With Stillinger-Weber (force field), we obtain for wurtzite cadmium(II) telluride (space group P63mc) (at 1.5 GPa) a volume of 33 A^3/atom. Experiment gives CdTe (F-43m) at ambient pressure a volume of 34.01 Å³/atom (diffraction).
Calculations on ordered W0.5Mo0.5S1.25Se0.75 (space group P3m1) (+3% biaxial strain in the (0001) plane, other dimensions held) with PBE+D3(BJ) yield an average distance from each atom to its closest neighbor of 2.470 angstrom, a smallest first-neighbour distance of sulfur of 2.431 angstrom and a first-shell S bond distance (max.) of 2.436 angstrom.
With RPBE, we obtain for Fe2Co3Pt3 (space group P-4m2) (remark: doubtful: it includes the strain energy of another functional's geometry) a ΔE_f of -0.1 eV atom⁻¹.
Calculations on a 2D form of CdMnCl4 (+2.4% biaxial strain in its plane) with r2SCAN yield an ionization potential of 7.0 eV.
Calculations on InGe2NbO6 (space group P4/mmm) with PBEsol yield a ΔE_f of -1.4 eV atom⁻¹.
With PBEsol, we obtain for La2CH2 (space group I-4m2) a ΔE_f of -0.1 eV atom⁻¹.
With r2SCAN, we obtain for marcasite ferrous disulfide (space group Pnnm) (+3% biaxial strain in the (001) plane) a m_e* of 1.58 m0.
Calculations on CoAg (space group P-6m2) with LDA yield a computed band gap E_g of 0.0 eV.
With PBEsol, we obtain for ordered NaBr0.25Cl0.75 (space group Pm-3m) (+1.5% biaxial strain in the (001) plane) a volume of 23 A^3/atom.
With PET-MAD-S 1.6 (machine-learned potential), we obtain for a 2D form of HfZrO3Te (+2% uniaxial strain along a shortest lattice vector, other dimensions held) a strain energy per atom of 3.297 meV per atom and a σ_2D (uniaxial, tensile positive) of 2.460 N/m.
Calculations on HfTiO4 (space group Pc) with SevenNet-0+D3(BJ) (machine-learned potential) yield a volume of 11 A^3/atom.
With MACE-MPA-0 (machine-learned potential), we obtain for ordered Cs0.5Na0.5Cd4As3 (space group Pmmm) a wavenumber of the lowest-lying optical phonon at the Brillouin zone centre (negative if imaginary) of -73.68 1/cm.